Compound	Space group	Case	observed	Method	Result
Mg2BO3F	Pnma	-	volume 9.69 Å³/atom (diffraction)	r²SCAN	volume 10 Å3/atom
Cd3Ag5	C2/m	(112)-oriented surface	-	r2SCAN+rVV10	surface energy γ 1.1 J m⁻²
CdMg4Se5	Cmc21	(150)-oriented surface	-	r2SCAN+rVV10	surface energy γ 0.6 J m⁻²
Mn6Si2B	P-62m	-	-	GGA-PBEsol	formation energy from the elements -0.3 eV per atom
Nb4TaC4	I4/m	interstitial selenium atom	-	r²SCAN	change in total cell magnetisation on addition of one selenium atom 0.00 μB
Ni5Ge3	C2/c	(111)-oriented surface, no spin	-	r²SCAN	surface energy γ 1.6 J m⁻²
GaNaGeSe4	I-4	-	-	r2SCAN+rVV10	calculated energy band gap 2.4 eV
AgTa2Te4	Pm	-	-	r²SCAN	volume 26 Å3/atom
SrAu2Al5	Immm	-	-	r²SCAN	density ρ 6.57 g cm⁻³; E_hull (compound itself excluded from the hull) 14 meV atom⁻¹; E_coh per atom 3.82 eV per atom; electronic density of states at the Fermi level N(EF) 0.26 per eV per atom
SiCH4Br	Pbca	-	-	HSEsol	calculated min. direct gap 6.05 eV; calculated band gap with SOC 5.98 eV; density ρ 1.99 g cm⁻³; E_hull (compound itself excluded from the hull) 83 meV atom⁻¹
Al3GaO6	P-1	-	-	r²SCAN	degree of elongation of the equilibrium particle shape 1.4; ECS flatness 1.33; area fraction of the dominant facet family in the Wulff shape 42 %; mean surface energy of the equilibrium morphology 1.108 J m⁻²; E_form (5 nm NP) -2.894 eV per atom; particle sphericity from the Wulff construction 0.82
MgCdTe2	P3m1	(11-20) surface	-	r2SCAN+rVV10	E_vac − E_VBM 5.8 eV